We ran HSEsol on Mg2SiS4 in Fd-3m and found that its calculated energy gap is 2.18 eV.
We ran HSEsol on FeSi-type RuSi in P213 (remark: doubtful: the step to a band edge, which was taken from another method's bands, may not hold here) and found that its calculated energy gap is 0.62 eV. Experiment gives it a band gap of 0.26 eV (electrical transport).